First-principles data

crystal & symmetry & case & functional & remark & result & experiment \\
\hline
HfWO₅ & Pmma & Ta_W, 1 out of 4 & DFT (LDA) & - & calculated width of the largest electronic gap close to E_F 0.692 eV; calculated HOMO-LUMO gap 0.000 eV & - \\
δ-gallium selenide & - & - & PBEsol+D3(BJ) & - & hole effective mass (harmonic mean over directions) 0.236 m_e & GaSe (P63mc): hole mass = 1.17 m_e (film, 3 layers, in the basal plane, room-temperature ARPES) \\
GeSb2Te4 & R-3m & Sn substituting for Sb, 1 in 8 & DFT (PBEsol) & - & average DOS within approximately ±0.4 eV of the Fermi level 0.420 states/eV per atom & - \\
alpha-Sr₂VO₄ & - & (001) face, 6.4 Å slab & revPBE & - & average DOS within approximately ±0.2 eV of the Fermi level 0.429 states/eV per atom; degree of spin polarisation around E_F 87.14 %; highest spin moment of any atom 0.770 Bohr magnetons & - \\
4H-cadmium iodide & - & two-dimensional (2D) nanosheet, 2L & PBE+D3(BJ) & - & calculated direct band gap 2.514 eV & CdI2 (P63mc): smallest direct gap = 3.8 eV (at an unstated temperature, by optical reflectivity, on a single crystal) \\
PdAu & P4/nmm & Cd_Pd, 1 out of 16 & LAK & doubtful: it includes the strain energy of another functional's geometry & substitution energy E_sub -1.2 eV & - \\
TiMo₂ & P2₁/m & (010) face, 8.8 Å slab & DFT (PBEsol) & - & work function Φ 4.6 eV & - \\
iron (Fe) & Fm3̄m & - & PET-OMat-S (machine-learned potential) & - & Voigt–Reuss–Hill shear modulus 99.91 GPa; modulus of elasticity (Hill average) 229.4 GPa; elastic stiffness coefficient c11 168.6 GPa; elastic stiffness coefficient c12 78.62 GPa; elastic stiffness coefficient c44 169.1 GPa; VRH Poisson's ratio 0.148 & Fe (Im-3m): shear modulus = 80 GPa (average value for common material); Fe (bcc, Im-3m): Young's modulus = 200 GPa (average); Fe (α): Poisson's ratio = 0.29 (298 K, isotropic solid) \\
B₂NP & R3m & (112̄0) face, 8.7 Å slab & HSE06@PBE & - & EA 4.1 eV & - \\
cubic CsPbF3 & Pm-3m & - & PBE0@PBE & - & calculated band-gap energy 4.7 eV & - \\
TiMo₃S₈ & P6̄m2 & - & GFN1-xTB (tight binding) & - & average DOS within approximately ±0.4 eV of the Fermi level 0.173 states/eV per atom & - \\
ordered W₀.₂₅Mo₀.₇₅Te₂ & Pmm2 & V_Mo⁰ (site 2 of 3), 24-atom simulation cell, with respect to the elemental phases & DFT (r2SCAN) & doubtful: it includes the strain energy of another functional's geometry & defect formation energy 3.3 eV & - \\